DFT results

With RPBE, we obtain for the (10-10) surface of D019 MoCo3 [P63/mmc] (8.8 Å film) a calculated band gap of 0.00 eV.
Calculations on a NaO3Cl(001) slab [P2_1/m, monoclinic] (18.7 Å film) with PBE yield a calculated smallest direct gap of 5.077 eV.
With rev-vdW-DF2, we obtain for a Cu2GeTe3(100) slab [Imm2, orthorhombic] (6.4 Å film) a density of states within about 0.2 eV of the Fermi level of 0.738 states/eV per atom.
Calculations on a L21 AlFeCo2(110) slab (4.0 Å film) with WC (remark: doubtful: it includes the strain energy of another functional's geometry) yield a surface energy of 2.76 J/m².
With PBEsol, we obtain for Cd2SSe [Pmc21] a lattice constant a of 4.217 Å, a lattice constant b of 7.305 Å, a lattice constant c of 6.875 Å, a density of 5.266 g/cm³, a mean distance to the nearest neighbour of 2.555 Å and a shortest distance between two atoms of 2.528 Å.
Calculations on Zr_V in V2MnK2O7 [P-42_1m, tetragonal] (1 in 4) with PBEsol yield a calculated widest gap near the Fermi level of 0.358 eV and a calculated gap between filled and empty levels of 0.130 eV.
With PW91, we obtain for chalcopyrite GaAgTe2 a volume of 32.1 Å³ per atom. Measurements on GaAgTe2 (I-42d) find a volume of 29.51 Å³/atom (diffraction).
Calculations on a FeLiP(100) slab [P4/nmm, tetragonal] (3.6 Å film) with PBEsol (remark: doubtful) yield a mean distance to the nearest neighbour of 2.275 Å, a distance between the film's outermost nuclei of 1.956 Å and a shortest distance between two atoms of 2.136 Å.
Calculations on Al2Rb2As2O7 [Imm2, orthorhombic] with PBEsol yield a formation energy of -2.17 eV per atom.
Calculations on a (0001)-oriented film of Ni (about 10 Å thick) with r2SCAN yield a work function of 4.92 eV.
With PBEsol, we obtain for the (11-20) surface of SrAl2Si2 [P-3m1] (8.4 Å film) a calculated band gap of 0.39 eV.
Calculations on a two-dimensional (2D) nanosheet of ordered InSe0.5S0.5 [Cm, monoclinic] (1 layer) with PBE+D3(BJ) yield a mean distance to the nearest neighbour of 2.578 Å, a height between the outermost atoms of 5.455 Å, a lattice constant a of 3.938 Å and a lattice constant b of 13.62 Å.